## RhNiCuAl$_3$ (P4mm, no. 99)
PET-OMat-S (machine-learned potential) results
remark: without LO-TO splitting
highest Γ-point phonon frequency: 354 1/cm

## La$_2$S$_2$Te (I4/mmm, no. 139), under 4 GPa pressure
GGA-PBEsol results
remark: without LO-TO splitting
highest Γ-point phonon frequency: 328 1/cm

## TiSn$_2$SiO$_8$ (Cmm2, no. 35)
MACE-MPA-0 (machine-learned potential) results
remark: without LO-TO splitting
highest Γ-point phonon frequency: 789 1/cm

## LaYO$_3$ (lanthanum yttrium oxide) (P3m1, no. 156), under 2.5 GPa pressure
GGA-PBEsol results
remark: without LO-TO splitting
highest Γ-point phonon frequency: 500 1/cm

## thallium indium disulfide-II (R$\bar{3}$m, no. 166), under +4.5% shear between [0001] and [11$\bar{2}$0]
LDA results
remark: without LO-TO splitting
highest Γ-point phonon frequency: 278 1/cm

## LiRuN (P6$_3$mc, no. 186), +2.4% (0001) biaxial strain
GGA-PBEsol results
remark: without LO-TO splitting
highest Γ-point phonon frequency: 610 1/cm

## TiGe (P6$_3$/mmc, no. 194)
MACE-MPA-0 (machine-learned potential) results
remark: without LO-TO splitting
highest Γ-point phonon frequency: 282 1/cm

## ordered InAs$_{0.75}$P$_{0.25}$ (P$\bar{4}$3m, no. 215)
GGA-PBEsol results
remark: doubtful; without LO-TO splitting
highest Γ-point phonon frequency: 289 1/cm

## In$_3$AsSb$_2$ (Imm2, no. 44)
PET-OMAD-S (machine-learned potential) results
remark: without LO-TO splitting
highest Γ-point phonon frequency: 208 1/cm

## trigonal tellurium (P3$_1$21, no. 152), -0.75% (10$\bar{1}$0) biaxial strain
GGA-PBE results
remark: without LO-TO splitting
highest Γ-point phonon frequency: 131 1/cm
lab value: unstrained Te (hexagonal (trigonal) tellurium, P3121): highest zone-centre phonon = 141.1 cm⁻¹ (Raman)

## TiNbVN3 (Imm2)
PET-OMat-S (machine-learned potential) results
remark: without LO-TO splitting
highest Γ-point phonon frequency: 579 1/cm

## TiMoN$_2$ (P6$_3$/mmc, no. 194)
r²SCAN results
remark: without LO-TO splitting
highest Γ-point phonon frequency: 597 1/cm

## TiTa2 (Fd-3m)
r²SCAN results
remark: doubtful; without LO-TO splitting
highest Γ-point phonon frequency: 245 1/cm

## rutile SnO2 (P42/mnm), -0.75% biaxial strain in the (110) plane
LDA results
remark: without LO-TO splitting
highest Γ-point phonon frequency: 762 1/cm
lab value: unstrained SnO2 (rutile, P42/mnm): highest zone-centre phonon = 776 cm⁻¹ (single crystal, B2g, Raman)

## ordered Mg$_{0.5}$Hg$_{0.5}$I$_2$ (P$\bar{4}$m2, no. 115)
RPBE+D3 results
remark: without LO-TO splitting
highest Γ-point phonon frequency: 297 1/cm

## TaNbVN$_3$ (P$\bar{6}$, no. 174)
PET-MAD-S 1.6 (machine-learned potential) results
remark: without LO-TO splitting
highest Γ-point phonon frequency: 709 1/cm

## ordered Ta$_{0.5}$Nb$_{0.5}$Al$_3$ (C2/m, no. 12)
MACE-MPA-0 (machine-learned potential) results
remark: without LO-TO splitting
highest Γ-point phonon frequency: 371 1/cm

## 1T-tin diselenide (P$\bar{3}$m1, no. 164), +1.2% (0001) biaxial strain
revPBE+D3(BJ) results
remark: without LO-TO splitting
highest Γ-point phonon frequency: 239 1/cm

## ordered Hg$_{0.5}$Zn$_{0.5}$S (P3m1, no. 156)
Stillinger-Weber (force field) results
remark: without LO-TO splitting
highest Γ-point phonon frequency: 450 1/cm

## TiS$_2$ (titanium disulfide) (P$\bar{3}$m1, no. 164)
optB88-vdW results
remark: without LO-TO splitting
highest Γ-point phonon frequency: 358 1/cm

## GeSb$_2$S$_2$Te$_2$, isolated sheet, biaxially strained in plane by +0.8%
rVV10 results
remark: without LO-TO splitting
highest Γ-point phonon frequency: 226 1/cm

## BaAl$_4$Si$_3$ (P4/mmm, no. 123)
SevenNet-l3i5 (machine-learned potential) results
remark: without LO-TO splitting
highest Γ-point phonon frequency: 309 1/cm

## alpha-quartz silica (P3$_1$21, no. 152), under 5 GPa pressure
Vashishta (force field) results
remark: without LO-TO splitting
highest Γ-point phonon frequency: 660 1/cm
lab value: SiO2 (P3221) at ambient pressure: highest zone-centre phonon = 1157 cm⁻¹ (1.5 K, infrared reflectivity fit)

## AgTaO3 (Pm-3m), -3% biaxial strain in the (001) plane, other dimensions held
GGA-PBEsol results
remark: without LO-TO splitting
highest Γ-point phonon frequency: 705 1/cm